Computed values

Task: estimate the r2SCAN+D4 result for NbTeI (space group C2/m).
Answer: bulk modulus B 28 GPa

Task: estimate the r2SCAN result for hafnium carbide (space group P63/mmc).
Answer: bulk modulus B 233 GPa
In experiments on HfC (Fm-3m), the bulk modulus is 241 GPa (298 K).

Task: estimate the r2SCAN+rVV10 result for Y2ScAlO6 (space group Cmc21).
Answer: bulk modulus B 156 GPa

Task: estimate the r2SCAN result for LiMgAlTeO6 (space group R3).
Answer: bulk modulus B 135 GPa

Task: estimate the r2SCAN result for W6AlGe (space group Pmma).
Answer: bulk modulus B 259 GPa

Q: What does r2SCAN give for Ta3Ga2C2 (space group P-3m1)?
A: The bulk modulus B is 196 GPa.

Q: What does r2SCAN+rVV10 give for LiNdSe2 (space group R-3m)?
A: The bulk modulus B is 43 GPa.

Task: estimate the r2SCAN+rVV10 result for SnV2Br6 (space group P-31c).
Answer: bulk modulus B 20 GPa

Task: estimate the r2SCAN result for ordered BeTe0.25Se0.75 (space group I-42m).
Answer: bulk modulus B 73 GPa

Q: What does r2SCAN give for CoAl3 (space group Cmcm) (spin polarization neglected)?
A: The bulk modulus B is 134 GPa.

Task: estimate the r2SCAN result for NaCuP2O6 (space group C2/c).
Answer: bulk modulus B 52 GPa

Task: estimate the r2SCAN result for Ce2Y2UO10 (space group R-3m).
Answer: bulk modulus B 183 GPa

Q: What does r2SCAN give for Sc12Hf11WN24 (space group P-6m2)?
A: The bulk modulus B is 251 GPa.

Q: What does r2SCAN give for CaMgAl2Si2N6 (space group P1)?
A: The bulk modulus B is 187 GPa.

Task: estimate the PBEsol result for Hf6Zr8Pd7 (space group I4/mmm).
Answer: bulk modulus B 136 GPa

Task: estimate the r2SCAN+rVV10 result for Li6Bi7Te14 (space group P2/m).
Answer: bulk modulus B 32 GPa

Q: What does r2SCAN give for AcAl4 (space group I4/mmm)?
A: The bulk modulus B is 69 GPa.

Task: estimate the r2SCAN result for Re2Pt2N (space group P63/mmc).
Answer: bulk modulus B 337 GPa

Q: What does r2SCAN+rVV10 give for ordered Sn0.25Ge0.75Te (space group R3m)?
A: The bulk modulus B is 34 GPa.
In the lab, Sn0.25Ge0.75Te (alloy, R3m) shows a bulk modulus of 34 GPa (resonant ultrasound spectroscopy at room temperature).

Q: What does r2SCAN give for CaAs2O4 (space group P42/mbc)?
A: The bulk modulus B is 49 GPa.

Task: estimate the r2SCAN result for Cs2HfO3 (space group Cmcm).
Answer: bulk modulus B 48 GPa

Q: What does r2SCAN+D4 give for AgCuSb2Se4 (space group P21/m)?
A: The bulk modulus B is 42 GPa.

Q: What does r2SCAN+U+rVV10 give for copper(II) nitrate (space group P21/c)?
A: The bulk modulus B is 18 GPa.

Q: What does r2SCAN give for Li2NbF6 (space group P-31m)?
A: The bulk modulus B is 65 GPa.

Q: What does r2SCAN+rVV10 give for Ba4PtSe3 (space group I4/mmm)?
A: The bulk modulus B is 41 GPa.

Q: What does r2SCAN give for CoAl4 (space group Cmmm)?
A: The bulk modulus B is 118 GPa.

Q: What does r2SCAN give for Er3Zn6Si2 (space group R-3m)?
A: The bulk modulus B is 89 GPa.

Task: estimate the r2SCAN result for LaY2AuO6 (space group P-1).
Answer: bulk modulus B 135 GPa

Task: estimate the r2SCAN+U result for Cr5O12 (space group Pbcn).
Answer: bulk modulus B 68 GPa

Task: estimate the r2SCAN result for Al2WO6 (space group P321).
Answer: bulk modulus B 223 GPa

Q: What does r2SCAN give for LiLuTe2 (space group P-3m1)?
A: The bulk modulus B is 35 GPa.

Q: What does r2SCAN give for CaLaMgTaO6 (space group Pc)?
A: The bulk modulus B is 154 GPa.